Computed values

DFT (PBEsol) gives Na3ZnCl5 (I4/mcm, #140) a harmonic mean of the directional hole effective masses of 2.250 m₀.
DFT (PBEsol) predicts that ordered W0.5Mo0.5O3 (Fm-3m, #225) (ε_biax = +2.4% in the (001) plane, all other strains zero) has a strain energy per atom of 24.92 meV per atom and an average in-plane normal stress (+ tensile, − compressive) of 12.70 GPa.
DFT (LDA) predicts that cesium hexafluoroantimonate (R-3, #148) (remark: doubtful) has a harmonic mean of the directional hole effective masses of 6.885 m₀.
DFT (PBEsol) gives CdSnAl4O8 (C2/m, #12) a ΔEf of -2.2 eV/atom.
hybrid DFT (HSE06) gives Ba2TiMnO6 (Fm-3m) (remark: not the ground state) a largest local magnetic moment (spin contribution) of 2.903 μ_B.
In the lab, TiSi2 (Fddd) shows a volume of 14.14 Å³/atom (diffraction). DFT (PBE) gives C49 titanium disilicide (Cmcm, #63) an average volume per atom of 14 Å³ per atom.
PET-MAD-S 1.6 (machine-learned potential) gives In3Te4 (Fd-3m) an average volume per atom of 34 Å³ per atom.
DFT (PBE) gives GeTiO4 (F-43m, #216) (fixed GeSiO4 cell) a computed Eg (direct) of 5.425 eV.
In the lab, unstrained InFeO3 (P63/mmc) shows a volume of 11.67 Å³/atom (296 K, diffraction). SevenNet-0 (machine-learned potential) predicts that InFeO3 (R32, #155) (+1.5% uniaxial deformation along [0001]) has an average volume per atom of 12 Å³ per atom.
Stillinger-Weber (force field) gives zinc telluride (P6422, #181) (remark: doubtful: it relaxed to a cell whose proportions differ from the given one's by over 8%) a lowest zone-center optical phonon frequency (negative if imaginary) of 58.44 cm⁻¹.
DFT (r2SCAN) gives L11 PtCu (R-3m, #166) a Fermi velocity averaged over the Fermi surface of 7.963 10⁵ m/s.
HSE06@PBE gives Ca3SO6 (P21/m, #11) a computed band gap Eg of 5.3 eV.